Computed values

PET-MAD-S 1.6 (machine-learned potential) gives TaWMo2N4 (Pmm2) an average volume per atom of 10 Å³ per atom.
hybrid DFT (HSE06) gives ThOsH6 (R-3m) (at 4 GPa) an average volume per atom of 8 Å³ per atom.
MACE-MPA-0 (machine-learned potential) gives Hg5MgS4Te2 (P3m1) an average volume per atom of 30 Å³ per atom.
When Rb2S (Fm-3m) is measured, the volume is 37.31 Å³/atom (diffraction). OFR2 gives Rb2S (P42/mnm) an average volume per atom of 46 Å³ per atom.
vdW-DF3-opt1 predicts that YScCu2Ga2 (P-3m1) has an average volume per atom of 17 Å³ per atom.
PET-OMat-S+D3(BJ) (machine-learned potential) predicts that NaScS2 (P-3m1) has an average volume per atom of 20 Å³ per atom.
DFT-PBEsol gives HfRuFeGe (F-43m) an average volume per atom of 14 Å³ per atom.
hybrid DFT (HSE06) gives GaAl3P2As2 (Pmm2) (at 3 GPa) an average volume per atom of 21 Å³ per atom.